Calculated properties

According to PBEsol, PVO<sub>4</sub> (Cmmm, no. 65) (+2.4% biaxial strain parallel to (001)) has an electronic density of states near the Fermi level (within about 0.4 eV) of 0.384 states/eV per atom, a maximum local spin moment of 1.029 Bohr magnetons, a strain energy E<sub>s</sub> of 15.66 meV atom⁻¹ and a mean in-plane normal stress in the tension-positive convention of 11.48 GPa. Measurements on PVO4 (Cmcm) find an ordered moment of 0.8 μB (for V, at 2 K, by neutron diffraction, on a powder).
At the PBEsol level, In<sub>6</sub>N<sub>5</sub>P (P3m1, no. 156) shows an electronic density of states near the Fermi level (within about 0.4 eV) of 0.073 states/eV per atom.
According to LDA, NbW<sub>3</sub>Se<sub>8</sub> (Imm2, no. 44) ([001]–[010] shear strain: +4.5%) (remark: doubtful) has an electronic density of states near the Fermi level (within about 0.4 eV) of 0.261 states/eV per atom.
At the r2SCAN+rVV10 level, PtSSe (P1, no. 1) shows an electronic density of states near the Fermi level (within about 0.4 eV) of 0.151 states/eV per atom.
According to optB88-vdW, W<sub>2</sub>MoSnS<sub>8</sub> (P-6m2, no. 187) has an electronic density of states near the Fermi level (within about 0.4 eV) of 0.089 states/eV per atom.
According to revPBE, NbZr<sub>3</sub>O<sub>8</sub> (P-4m2, no. 115) (remark: doubtful) has an electronic density of states near the Fermi level (within about 0.4 eV) of 0.255 states/eV per atom.
According to PBEsol, CoAu<sub>6</sub>Si (P4/mmm, no. 123) has an electronic density of states near the Fermi level (within about 0.4 eV) of 0.775 states/eV per atom and a maximum local spin moment of 1.647 Bohr magnetons.
At the LAK level, Mn3NiCu2Al6 (P2/m) (at 4.5 GPa) shows an electronic density of states near the Fermi level (within about 0.4 eV) of 0.346 states/eV per atom, a spin polarization P close to the Fermi level of -19.00 % and a maximum local spin moment of 3.280 Bohr magnetons.
At the r2SCAN+rVV10 level, GeYGa<sub>3</sub>Te<sub>7</sub> (P3m1, no. 156) shows an electronic density of states near the Fermi level (within about 0.4 eV) of 0.314 states/eV per atom.
According to r2SCAN, HfTi2Nb3C5N (Cm) (+4.5% shear strain between [001] and [010]) has an electronic density of states near the Fermi level (within about 0.4 eV) of 0.284 states/eV per atom, a strain energy E<sub>s</sub> of 15.36 meV atom⁻¹ and a shear stress component of 9.976 GPa.
At the r2SCAN level, PbSiCSn (P3m1, no. 156) shows an electronic density of states near the Fermi level (within about 0.4 eV) of 0.343 states/eV per atom.
At the PBE+D3(BJ) level, La<sub>3</sub>Sn<sub>4</sub> (Cmcm, no. 63) ([010] axis strained uniaxially by -0.75%) shows an electronic density of states near the Fermi level (within about 0.4 eV) of 0.498 states/eV per atom.
According to PBEsol, TiCo<sub>6</sub>Ge<sub>3</sub>Si<sub>3</sub> (P3m1, no. 156) (-3% equibiaxial strain in (0001), other strain components zero) has an electronic density of states near the Fermi level (within about 0.4 eV) of 0.678 states/eV per atom, a spin polarization P close to the Fermi level of -0.57 %, a maximum local spin moment of 0.153 Bohr magnetons, a strain energy E<sub>s</sub> of 33.53 meV atom⁻¹ and a mean in-plane normal stress in the tension-positive convention of -16.34 GPa.
According to PBE, FePtNi<sub>6</sub> (Cmcm, no. 63) (+1.5% biaxial strain parallel to (010)) has an electronic density of states near the Fermi level (within about 0.4 eV) of 1.138 states/eV per atom, a spin polarization P close to the Fermi level of -58.11 % and a maximum local spin moment of 2.876 Bohr magnetons.
At the WC level, BaMo<sub>6</sub>S<sub>8</sub> Chevrel phase (+1.6% equibiaxial strain in (0001), other strain components zero) (remark: doubtful) shows an electronic density of states near the Fermi level (within about 0.4 eV) of 0.487 states/eV per atom.
At the PBE level, KOs<sub>2</sub>S<sub>6</sub> (Fd-3m, no. 227) (under an applied pressure of 4 GPa) shows an electronic density of states near the Fermi level (within about 0.4 eV) of 0.827 states/eV per atom.
At the PBE+D3(BJ) level, AlB<sub>5</sub>As<sub>6</sub> (Amm2, no. 38) (under an applied pressure of 1 GPa) (remark: doubtful) shows an electronic density of states near the Fermi level (within about 0.4 eV) of 0.085 states/eV per atom.
According to PBEsol, Ta<sub>3</sub>Mo<sub>2</sub>CrN<sub>6</sub> (P3m1, no. 156) has an electronic density of states near the Fermi level (within about 0.4 eV) of 0.433 states/eV per atom.
At the LDA level, MnTe (Cmcm, no. 63) ([010] axis strained uniaxially by -3%) shows an electronic density of states near the Fermi level (within about 0.4 eV) of 0.580 states/eV per atom and a maximum local spin moment of 4.020 Bohr magnetons. Experiment gives unstrained MnTe (NiAs type, P63/mmc) an ordered moment of 5 μB (for Mn).
According to PBEsol, Co<sub>2</sub>NiPtGe<sub>2</sub>Si<sub>2</sub> (I4mm, no. 107) (remark: doubtful) has an electronic density of states near the Fermi level (within about 0.4 eV) of 0.527 states/eV per atom.
According to vdW-DF-cx, VHfSSe<sub>3</sub> (P3m1, no. 156) (ferromagnetically ordered) has an electronic density of states near the Fermi level (within about 0.4 eV) of 0.424 states/eV per atom, a spin polarization P close to the Fermi level of 61.74 % and a maximum local spin moment of 1.292 Bohr magnetons.
According to r2SCAN+rVV10, Ga3B3N5As (P3m1) (+0.75% biaxial strain in the (0001) plane) has an electronic density of states near the Fermi level (within about 0.4 eV) of 0.105 states/eV per atom, a strain energy E<sub>s</sub> of 1.278 meV atom⁻¹ and a mean in-plane normal stress in the tension-positive convention of 3.410 GPa.
According to PBEsol, TaNb2W3C5 (Cm) (+2% biaxial strain in the (010) plane) has an electronic density of states near the Fermi level (within about 0.4 eV) of 0.404 states/eV per atom, a strain energy E<sub>s</sub> of 14.49 meV atom⁻¹ and a mean in-plane normal stress in the tension-positive convention of 10.39 GPa.
According to r2SCAN, RuCoNi2Si8 (R3m) (at 2 GPa) has an electronic density of states near the Fermi level (within about 0.4 eV) of 0.240 states/eV per atom.